tetragonal PbHfO<sub>3</sub> (lead hafnium oxide) [P4mm, no. 99] by PBEsol -> formation energy -2.65 eV atom⁻¹
rhombohedral C<sub>2</sub>ErZr [R-3m, no. 166] by SevenNet-0 (machine-learned potential) -> formation energy -0.53 eV atom⁻¹
tetragonal HfO<sub>4</sub>V [I-4m2, no. 119], ferromagnetic by PBEsol -> formation energy -2.93 eV atom⁻¹
orthorhombic ordered Ta<sub>0.5</sub>Nb<sub>0.5</sub>Ru [Pmmm, no. 47] by PBE -> formation energy -0.25 eV atom⁻¹
monoclinic CaGeHLiO<sub>4</sub> [P2<sub>1</sub>, no. 4] by rSCAN (remark: doubtful: it includes the strain energy of another functional's geometry) -> formation energy -2.26 eV atom⁻¹
orthorhombic F<sub>2</sub>INaO<sub>2</sub> [Cmcm, no. 63] by SevenNet-0 (machine-learned potential) -> formation energy -1.48 eV atom⁻¹ [experiment: formation enthalpy = -848.7 kJ/mol (298 K, solution calorimetry)]
Na2Ni2CS [P4mm] by PBE (remark: doubtful: it includes the strain energy of another functional's geometry) -> formation energy -0.04 eV atom⁻¹
orthorhombic Au<sub>6</sub>Ge<sub>3</sub>Ni<sub>2</sub>Pr<sub>3</sub> [Pnnm, no. 58] by PBE -> formation energy -0.54 eV atom⁻¹
monoclinic MoSe<sub>4</sub>SnTe<sub>4</sub>W<sub>2</sub> [Cm, no. 8] by LDA (remark: doubtful: it includes the strain energy of another functional's geometry) -> formation energy -0.19 eV atom⁻¹
zinc-blende Sn<sub>0.5</sub>Ge<sub>0.5</sub> by PBEsol -> formation energy 0.03 eV atom⁻¹
monoclinic AlB<sub>5</sub>P<sub>6</sub> [Pm, no. 6] by rev-vdW-DF2 -> formation energy -0.31 eV atom⁻¹
hexagonal Co<sub>3</sub>Ru<sub>2</sub>Zn<sub>5</sub> [P-6m2, no. 187] by SevenNet-0 (machine-learned potential) -> formation energy 0.05 eV atom⁻¹
trigonal Cu<sub>5</sub>FeSe<sub>6</sub> [P3m1, no. 156] by PBEsol -> formation energy -0.08 eV atom⁻¹
tetragonal ordered CuIn<sub>0.5</sub>Ga<sub>0.5</sub>S<sub>2</sub> [I-4, no. 82] by SevenNet-l3i5 (machine-learned potential) -> formation energy -0.54 eV atom⁻¹
Ta2GaAl [Cmmm] by MACE-MPA-0 (machine-learned potential) -> formation energy -0.17 eV atom⁻¹
2H-carborundum [P6<sub>3</sub>mc, no. 186], initial structure: wurtzite by LDA (remark: doubtful: it includes the strain energy of another functional's geometry) -> formation energy -0.29 eV atom⁻¹ [experiment: SiC (3C, F-43m): formation enthalpy = -62.7 kJ/mol (298 K)]
tetragonal Al<sub>2</sub>BiLa<sub>3</sub>O<sub>9</sub> [P4/mmm, no. 123] by LDA (remark: doubtful: it includes the strain energy of another functional's geometry) -> formation energy -2.95 eV atom⁻¹
orthorhombic Al<sub>4</sub>BiP<sub>3</sub> [Amm2, no. 38] by PBE -> formation energy -0.35 eV atom⁻¹
tetragonal Ge<sub>2</sub>PbZn<sub>2</sub> [I4/mmm, no. 139] by r²SCAN -> formation energy 0.15 eV atom⁻¹
hexagonal BiIn<sub>3</sub>Pd<sub>8</sub> [P-6m2, no. 187] by vdW-DF-C09 -> formation energy -0.39 eV atom⁻¹
orthorhombic GePdPtSiZr<sub>2</sub> [Pmm2, no. 25] by PBEsol -> formation energy -0.95 eV atom⁻¹
orthorhombic CoSn<sub>4</sub>Zr<sub>2</sub> [Cmcm, no. 63] by PBE -> formation energy -0.36 eV atom⁻¹
orthorhombic NaNbO<sub>3</sub> (sodium metaniobate) [Amm2, no. 38] by r²SCAN -> formation energy -2.78 eV atom⁻¹ [experiment: NaNbO3 (orthorhombic perovskite, Pbcm): formation enthalpy = -1299 kJ/mol (powder, 298 K, oxide melt solution calorimetry with thermochemical cycle)]
monoclinic GeHfO<sub>8</sub>Ti<sub>2</sub> [Pm, no. 6] by PBEsol -> formation energy -2.77 eV atom⁻¹